Calculated properties

At the revTPSS level, AlB2-type ZrB$_{2}$ shows a single-crystal elastic constant C33 of 455 GPa, a single-crystal elastic constant C44 of 274 GPa and a single-crystal elastic constant C66 of 266 GPa. Measurements on it find a C33 of 436 GPa (hexagonal), a C44 of 247.5 GPa (single crystal, 300 K) and a C66 of 255.4 GPa (single crystal, 300 K, rectangular parallelepiped resonance).
According to DFT-r2SCAN, YIG (Y$_{3}$Fe$_{5}$O$_{12}$) has a single-crystal elastic constant C33 of 267 GPa, a single-crystal elastic constant C44 of 74.5 GPa and a single-crystal elastic constant C66 of 74.5 GPa. As measured, Y3Fe5O12 (Ia-3d) has a C44 of 76.6 GPa (garnet, 298 K).
According to rev-vdW-DF2, phenacite (Be$_{2}$SiO$_{4}$) has a single-crystal elastic constant C33 of 379 GPa, a single-crystal elastic constant C44 of 84.1 GPa and a single-crystal elastic constant C66 of 88.4 GPa. Experiment gives it a C33 of 391 GPa and a C44 of 91.4 GPa.
According to HSE06+D3, cubic NaClO$_{3}$ has a single-crystal elastic constant C33 of 61.1 GPa, a single-crystal elastic constant C44 of 13.8 GPa and a single-crystal elastic constant C66 of 13.8 GPa. When it is measured, the C44 is 11.7 GPa (at 298 K, by ultrasonic pulse superposition, on a single crystal).